Q: What does revTPSS give for Ge in C2/m (at 1.5 GPa)?
A: The N(E) within ~0.4 eV of E<sub>F</sub> is 0.412 states/eV per atom.

Task: estimate the PBE+D3(BJ) result for MoSSe in P-6m2 (-1.6% uniaxial strain along [1-100]) (remark: without LO-TO splitting).
Answer: maximum zone-center phonon frequency (no LO-TO splitting) 459 cm^-1
When MoSSe (P3m1) is measured, the highest zone-centre phonon is 442 cm⁻¹ (film, 1 layer, 10 K, Raman).

Q: What does r2SCAN give for MoWN<sub>2</sub> in Pmm2 (uniaxial strain ε = +2% along [100])?
A: The unit-cell edge length a is 2.916 angstrom, the b-axis lattice constant is 2.857 angstrom, the lattice parameter c is 4.947 angstrom, the ρ is 12.40 g/cm^3, the ⟨d<sub>NN</sub>⟩ is 2.174 angstrom and the min. N–1NN distance is 2.148 angstrom.

Task: estimate the r2SCAN result for MgS in P63mc.
Answer: average volume per atom 23 Å^3/atom
Measurements on MgS (Fm-3m) find a volume of 17.61 Å³/atom (diffraction).

Task: estimate the PBE+SOC result for Al<sub>2</sub>Mo in I4/mmm.
Answer: N(E) within ~0.2 eV of E<sub>F</sub> 0.896 states/eV per atom and Fermi velocity averaged over the Fermi surface 3.042 10⁵ m/s

Q: What does r2SCAN give for Y<sub>2</sub>MgO<sub>4</sub> in I4/mmm?
A: The average volume per atom is 12 Å^3/atom.

Task: estimate the LDA result for SnTiPb<sub>2</sub>O<sub>6</sub> in Pmm2 (remark: doubtful: it includes the strain energy of another functional's geometry).
Answer: formation enthalpy -2.0 eV atom⁻¹

Q: What does r2SCAN give for NbTiSr<sub>2</sub>O<sub>6</sub> in P4/mmm?
A: The unit-cell edge length a is 3.982 angstrom, the lattice parameter c is 7.954 angstrom, the ρ is 5.425 g/cm^3, the ⟨d<sub>NN</sub>⟩ is 2.135 angstrom, the min. Ti–1NN distance is 1.977 angstrom and the maximum distance from Ti to its first-shell neighbors is 1.991 angstrom.

Q: What does PBEsol give for Al<sub>2</sub>Ga<sub>2</sub>InYAs<sub>6</sub> in Cm?
A: The mean radius of the first coordination shell around the arsenic site is 2.530 angstrom.

Q: What does LDA give for TiF2 in Fm-3m?
A: The largest atomic spin magnetic moment is 1.758 Bohr magnetons.

Q: What does PBEsol give for Mg7PbSe6Te2 in Amm2 (+1.2% uniaxial strain along [001])?
A: The maximum distance from Se to its first-shell neighbors is 2.606 angstrom and the avg. transverse strain ε<sub>T</sub> is -0.512 %.

Q: What does optB88-vdW give for SnPbO<sub>2</sub>Se in I4mm (using the PbSnO<sub>2</sub>S cell parameters)?
A: The N(E) within ~0.2 eV of E<sub>F</sub> is 0.371 states/eV per atom.

Task: estimate the PBEsol result for NiFeB in Ima2 (+2.4% uniaxial deformation along [010], cell otherwise fixed) (remark: doubtful).
Answer: elastic strain energy 6.123 meV per atom

Q: What does HSE06 give for ReMoS<sub>2</sub>Se<sub>2</sub> in P-6m2?
A: The calculated energy band gap is 0.0 eV.

Task: estimate the PET-OMat-S (machine-learned potential) result for Zn<sub>3</sub>Cd<sub>2</sub>MgO<sub>6</sub> in P3m1.
Answer: VRH shear modulus G 33.67 GPa, Hill-averaged Young's modulus 91.53 GPa, stiffness matrix element C11 150.5 GPa, stiffness matrix element C12 83.59 GPa, stiffness matrix element C13 82.84 GPa and stiffness matrix element C33 180.0 GPa

Task: estimate the HSE06 result for Cd<sub>6</sub>S<sub>3</sub>Se<sub>2</sub>Te in P3m1 (+1.5% (0001) biaxial strain).
Answer: calculated min. direct gap 0.826 eV

Task: estimate the PBEsol result for ZnHgCdSe<sub>3</sub> in Imm2 (remark: doubtful: the gap is so narrow that the bands may be crossed or inverted).
Answer: calculated energy band gap 0.1 eV

Q: What does LDA give for SnSi<sub>7</sub>Ge<sub>8</sub> in Cm (-1.2% (100) biaxial strain) (remark: doubtful: the gap is so narrow that the bands may be inverted)?
A: The m<sub>h</sub>* (harmonic average over directions) is 0.131 m_0.

Q: What does HSE06@PBE give for Al<sub>2</sub>GaP<sub>2</sub>As in Cm (+3% (001) biaxial strain)?
A: The calculated energy band gap is 1.8 eV.

Q: What does LDA give for delafossite CuInO2 in R-3m (+1% biaxial strain in the (10-10) plane) (remark: without LO-TO splitting)?
A: The maximum zone-center phonon frequency (no LO-TO splitting) is 661 cm^-1.
When unstrained CuInO2 (3-layer polytype, R-3m) is measured, the highest zone-centre phonon is 678 cm⁻¹ (powder, Raman).

Q: What does PBEsol give for Na5H7Se4O18 in P-1?
A: The average volume per atom is 12 Å^3/atom.
Experimentally, Na5H7Se4O18 (P-1) has a volume of 11.94 Å³/atom (diffraction).

Q: What does PET-OMAD-S (machine-learned potential) give for Zn<sub>3</sub>MgSe<sub>4</sub> in P3m1 (+1.5% (0001) biaxial strain)?
A: The elastic strain energy is 3.541 meV per atom and the average in-plane stress (tensile positive) is 1.577 GPa.

Task: estimate the r2SCAN+D3(BJ) result for MgHgS10 in C2/m (remark: doubtful: it includes the strain energy of another functional's geometry).
Answer: formation enthalpy -0.1 eV atom⁻¹

Task: estimate the LDA result for ZnMgO<sub>2</sub> in P-4m2 (5 GPa).
Answer: average volume per atom 11 Å^3/atom